DFT results

We ran r2SCAN+rVV10 on PdGa2Se4 (No. 12) and found that its cell volume per atom is 24.2 Å³/atom. When Na2Ca4Ni3ScO12 (No. 5) is calculated with r²SCAN, the net magnetization is 0.00 μ_B/atom. When Rb3SmSb2 (No. 206) is calculated with r2SCAN+rVV10, the cell volume per atom is 43.2 Å³/atom. When CsAuSn2 (No. 227) is calculated with r²SCAN, the theoretical VBM–CBM gap is 0.00 eV. When CuAuVO5 (No. 67) is calculated with r2SCAN+U, the formation energy per atom is -1.24 eV per atom. When LuAu2CrS4 (No. 15) is calculated with r²SCAN, the formation energy per atom is -1.06 eV per atom. When MgZn2GaN3 (No. 186) is calculated with r²SCAN, the crystal density is 5.40 g cm⁻³, the E_compound − E_competing phases is 41 meV atom⁻¹ and the cohesive energy is 3.52 eV per atom. When BaRuF5 (P21/c) is calculated with r²SCAN, the bulk modulus K is 48 GPa. When K2CaTe2 (No. 72) is calculated with r2SCAN+rVV10, the net magnetization is 0.00 μ_B/atom. We ran HSE on CaCu3CoGe2TaO12 (No. 2) and found that its theoretical VBM–CBM gap is 3.32 eV. When SrNiF6 (No. 148) is calculated with r²SCAN, the bulk modulus K is 56 GPa. When PtGe3 (No. 64) is calculated with r²SCAN, the formation energy per atom is -0.07 eV per atom. When Y2ScNi2Bi5 (No. 115) is calculated with r2SCAN+rVV10, the formation energy per atom is -0.65 eV per atom. When LiCu5Al6Te12 (No. 5) (light: 520, lifetime: 1, gap: HSE06, bands: semilocal) is calculated with HSE06, with r2SCAN's spin-orbit correction, the theoretical band gap Eg in the photovoltaic cell is 2.18 eV. When Sc2ZrO5 (No. 14) (spin-restricted) is calculated with r2SCAN+rVV10, the crystal density is 4.57 g cm⁻³ and the cohesive energy is 7.37 eV per atom. We ran r2SCAN+rVV10 on PdGeAs2 (No. 164) and found that its net magnetization is 0.00 μ_B/atom. When LiTaNb2N4 (No. 51) is calculated with r²SCAN, the bulk modulus K is 276 GPa. As measured, VO (Fm-3m) has a volume of 8.74 Å³/atom (diffraction). We ran r2SCAN+U on VO (No. 63) and found that its cell volume per atom is 10.0 Å³/atom. When Mn2NiCu5 (No. 123) is calculated with r²SCAN, the shear modulus of elasticity is 61 GPa and the Young's modulus E is 160 GPa. When cubic CaTiO3 (No. 221) is calculated with AFQMC on cohesion (against r2SCAN), the auxiliary-field quantum Monte Carlo correction to the cohesive energy is -0.14 eV per atom. When MoMn3As3 (C2/m) is calculated with r2SCAN+rVV10, the crystal density is 6.93 g cm⁻³, the cohesive energy is 3.99 eV per atom and the density of states at the Fermi level is 0.51 per eV per atom. We ran r2SCAN+rVV10 on Au2CSe (No. 2) and found that its net magnetization is 0.00 μ_B/atom. When TaMoFe4GaGe (No. 123) (double counting: fixed, bands: pbesol, kelvin: 600) is calculated with PBEsol+DMFT at 600 K with a fixed double counting, paramagnetic, the energy gap from paramagnetic DMFT is 0.0 eV, the ratio of the DMFT effective mass to the band mass is 2.21, the coefficient of the T-linear electronic heat capacity per formula unit in DMFT is 59.8 mJ/(mol K²), the maximum persistent local magnetic moment along one axis in the paramagnetic state (DMFT) is 0.73 Bohr magnetons and the largest unscreened (instantaneous) local moment along one axis within DMFT is 1.84 Bohr magnetons. We ran r²SCAN on ZnNbF6 (Pnma) (remark: the magnetic order is undecided) and found that its largest local moment is 0.50 Bohr magnetons, its saturation magnetisation μ_0M_s is 0.00 T and its energy advantage of parallel spin alignment over the best alternative arrangement is 0.0 meV per magnetic atom.